Computed values

According to r2SCAN, AlCu₃Mg₂ (#166) has a V/N of 14.6 Å^3/atom.
At the r2SCAN level, RhNaS₂ (#166) shows a calculated band gap of 1.17 eV.
At the r2SCAN+U level, Ni₃Hg₂TeO₈ (#166) shows a net magnetic moment μ of 0.00 μ_B/atom.
At the HSE06 level, HgBaKAs (#216) shows a calculated Eg^dir of 1.55 eV.
According to r2SCAN+rVV10, La₂TlI₂ (#164) has a shear modulus of 8 GPa and a tensile modulus of 22 GPa.
According to r2SCAN+rVV10, Mo₃W₃Cs₂Te₆ (#174) has a net magnetic moment μ of 0.00 μ_B/atom.
According to r2SCAN, Ga₄NiCu₉Li₂S₁₆ (#121) (wavelength: 555, thickness: 200) has an a* value of 27, a b* of 4, a chroma √(a*² + b*²) of 28, a total solar absorptance of a smooth, flat surface of 58 %, a light transmittance τv of a layer of thickness 200 nm under daylight illumination of 10 % and a hyperbolic bandwidth of 0.00 eV.
At the r2SCAN+U level, the (21-30) surface of WO3 (P63) shows a specific surface energy of 0.83 J/m2.
At the r2SCAN level, an OsRe₂W₃Ti₂(01-18) slab (#166) shows a vacuum work function of 4.87 eV.
According to r2SCAN, a RhAlSr₂O₆(1 1 2) slab (#8) has a specific surface energy of 1.22 J/m2.
According to r2SCAN+rVV10, WCu₂Te₄ (#121) (temperature: 300) has a maximum directional lattice thermal conductivity at 300 K from the Boltzmann transport equation with r2SCAN of 4.56 W/(m·K), an isotopically pure average lattice thermal conductivity at 300 K (r2SCAN, BTE) of 3.53 W/(m·K), a 4ph scattering rate Γ_4ph normalised by the total rate for heat-carrying modes at 300 K (BTE with r2SCAN force constants) of 9.4 %, a mean free path above which phonons carry half of the heat at 300 K (Boltzmann transport, r²SCAN) of 55.7 nm, a r2SCAN phonon thermal conductivity in the a direction at 300 K from Boltzmann transport theory of 4.56 W/(m·K) and a b-axis κl at T = 300 K obtained by solving the BTE with the r²SCAN functional of 4.56 W/(m·K).
At the r2SCAN+rVV10 level, SnPb₂GeTe₄ (#8) shows a V/N of 31.9 Å^3/atom.
At the HSE06 level, Ti₃ZnO₇ (#9) shows a static relative permittivity of 69.7.
At the r2SCAN+rVV10 level, Ba2Sr2P2O (I4/mmm) shows a heat of formation of -1.83 eV per atom.
At the r2SCAN level, TaON (#31) shows a net magnetic moment μ of 0.00 μ_B/atom.
At the AMSET without the carriers' screening of phonons (r2SCAN's bands fitted to HSE06's, with spin-orbit coupling) level, PdBa₄P₂ (#122) (temperature: 600, bands: hse06, carriers: electrons, doping: 19) shows an AMSET-calculated electron mobility μe at 600 K of 18 cm²/Vs, a second-best-axis μn at 600 K computed with AMSET of 4 cm²/Vs, a fraction of electron scattering due to polar phonons in the pure crystal at 600 K of 95 %, a polar optical phonon scattering rate of electrons in the pure crystal at 600 K of 190.4 per ps, an AMSET-calculated mobility at 600 K for an electron concentration of 10¹⁹ cm⁻³ of 18 cm²/Vs and an n-type electrical conductivity from AMSET at a carrier density of 10¹⁹ cm⁻³ and T = 600 K of 28 S/cm.
At the r2SCAN level, the (311) surface of Ba2ErRuO6 (Fm-3m) (remark: may be polar) shows a specific surface energy of 1.45 J/m2.
At the r2SCAN level, GeO2 (Pa-3) shows a bulk modulus B of 281 GPa. Experimentally, GeO2 (P42/mnm) has a bulk modulus of 247 GPa (powder, diamond-anvil X-ray diffraction).
At the r2SCAN level, La2Nd2O5 (C2/m) (remark: 4f moments left out) shows a net magnetic moment μ of 0.00 μ_B/atom.
At the r2SCAN level, PrReOsSi2 (I-4m2) (remark: 4f levels left out) shows a calculated band gap of 0.00 eV.
According to r2SCAN+U with independent particles and r2SCAN+U's gap, at long wavelengths, WVYLiO₆ (#4) has an independent-particle birefringence Δn in the long-wavelength limit of 0.158 and a zero-frequency IPA refractive index n(0) of 2.70.
According to r2SCAN, SnAu₂HgS₄ (#12) has a heat of formation of -0.23 eV per atom.
At the r2SCAN level, half-Heusler BiNiY (#216) (temperature: 300) shows a maximum directional lattice thermal conductivity at 300 K from the Boltzmann transport equation with r2SCAN of 7.39 W/(m·K), an isotopically pure average lattice thermal conductivity at 300 K (r2SCAN, BTE) of 7.46 W/(m·K), a 4ph scattering rate Γ_4ph normalised by the total rate for heat-carrying modes at 300 K (BTE with r2SCAN force constants) of 5.7 %, a mean free path above which phonons carry half of the heat at 300 K (Boltzmann transport, r²SCAN) of 33.1 nm, a r2SCAN phonon thermal conductivity in the a direction at 300 K from Boltzmann transport theory of 7.39 W/(m·K) and a b-axis κl at T = 300 K obtained by solving the BTE with the r²SCAN functional of 7.39 W/(m·K).
According to r2SCAN, white tin (Sn) has a net magnetic moment μ of 0.00 μ_B/atom.
At the r2SCAN level, Sr2AgCd2V3O12 (I41/acd) shows a V/N of 13.8 Å^3/atom.
According to r2SCAN, half-Heusler CoVSb has a charge-current spin polarization Pj (majority spin positive) of 100 %, a minimum plasma frequency over all directions of 1.90 eV, an ωp (maximum over directions) of 1.90 eV, a ρ × λ of 22.5 10⁻¹⁶ Ω m², a resistivity–mean free path product along the most favorable axis of 22.5 10⁻¹⁶ Ω m² and a worst-axis ρλ product of 22.5 10⁻¹⁶ Ω m².
At the r2SCAN level, a Sn₅HfCa₃Sr₃O₁₈(1 0 1) slab (#11) shows a specific surface energy of 1.19 J/m2.
At the r2SCAN level, VNaO₃ (#161) shows a V/N of 10.7 Å^3/atom. Measurements on VNaO3 (Cc) find a volume of 13.74 Å³/atom (diffraction).
At the HSE06+D3 level, zinc blende SnC shows a calculated Eg^dir of 1.80 eV, a calculated Eg^SOC of 1.78 eV, a density ρ of 7.01 g cm⁻³ and an E_hull (compound itself excluded from the hull) of 716 meV/atom.
At the optB86b-vdW level, K₈CsBr (#129) shows a V/N of 65.9 Å^3/atom.
According to r2SCAN+rVV10, YCa₂N₂ (#166) has a net magnetic moment μ of 0.00 μ_B/atom.
According to perturbation theory (r2SCAN), CdTe₂ (#61) (temperature: 600, bands: hse06, carriers: electrons, doping: 19) has an electronic contribution to the dielectric constant as entered in AMSET of 12.3.